formula	space group	case	observed	theory	remark	result
Ag2SbTe	P-6m2, hexagonal	-	-	r2SCAN+rVV10	-	magnetization M 0.0 μB/atom
cubic hafnium pyrovanadate	Pa-3, cubic	-	-	DFT-r2SCAN	-	ΔEf -2.9 eV per atom
Sr2SbCl	R-3m, rhombohedral	-	-	DFT-r2SCAN	-	ΔEf -1.8 eV per atom
Heusler AlPd2Sc	-	-	-	r2SCAN, with independent particles	-	extinction coefficient k of the film at 365 nm 1.59; film RI at 365 nm 2.67
perite (BiPbO2Cl)	-	-	-	a photodiode's simulation (drift-diffusion, with HSE06's gap and AMSET on r2SCAN's bands)	-	efficiency-bandwidth product 0.00 GHz
aluminum arsenite (AlAsO3)	Pnma, orthorhombic	-	-	DFT-r2SCAN	-	mass density 5.06 g/cm3; decomposition energy ΔEd (compound minus competing phases) 248 meV per atom; energy of cohesion 5.03 eV per atom
Ir2Hg2O7	Fd-3m, cubic	-	-	DFT-r2SCAN	the magnetic order is undecided	largest local moment 0.23 μB; magnetization 0.10 T; unsigned degree of spin polarisation at EF 4 %; energy by which FM order is favored over the best competing order 1 meV per magnetic atom
Ga7BN8	Cm, monoclinic	-	-	DFT-HSE06	-	HSE06 density-of-states hole mass mdh 2.18 m₀; valence band complexity factor Nv*K* from HSE06 1.5; HSE06 hole effective mass along the lightest direction 1.41 m₀; mh* in the heaviest direction (HSE06) 2.22 m₀; smallest HSE06 direct gap between the top two valence bands near the band edge 0.01 eV; assured HSE06 complexity factor for holes 1.5
NaNi2H3S2O10	C2/m	-	-	r2SCAN+U	the magnetic order is undecided	magnetization M 0.2 μB/atom
Bi2SnSr2	Immm, orthorhombic	-	-	r2SCAN+rVV10, harmonic	-	lowest optical phonon frequency ω_opt(Γ) in r2SCAN (< 0 if imaginary) 46 cm⁻¹; highest q = 0 phonon frequency from the analytic part of the r2SCAN dynamical matrix 133 cm⁻¹; ω_min at cell-doubling q-points (r2SCAN, negative if imaginary) -23 cm⁻¹; r²SCAN minimum phonon frequency (negative if imaginary, otherwise set to 0) -23 cm⁻¹; highest phonon frequency calculated with r2SCAN 136 cm⁻¹
SrCa(O2)2	C2	-	-	DFT-r2SCAN	-	theoretical electronic band gap 3.5 eV
Na2O	Fm-3m	-	-	r2SCAN0, of the electrons alone, at long wavelengths	-	refractive index anisotropy (Δn) 0.000; RI 1.594
Nb2CaO4	Pbcm, orthorhombic	-	-	PBE0	-	ΔEf -2.8 eV per atom
ceria (cerium dioxide)	-	(111) slab	CeO2 (Fm-3m): ionisation energy = 7.7 eV (film, (111) face, photoelectron spectroscopy)	DFT-r2SCAN	-	valence band maximum below the vacuum level 6.6 eV
samarium dititanate (Sm2Ti2O7)	Fd-3m, cubic	(110) slab	-	DFT-r2SCAN	-	surface formation energy 1.2 J/m²
In5AgSe8	P-42m, tetragonal	-	-	DFT-r2SCAN	-	max. principal κL (300 K, BTE, r2SCAN) 2.55 W/(m·K)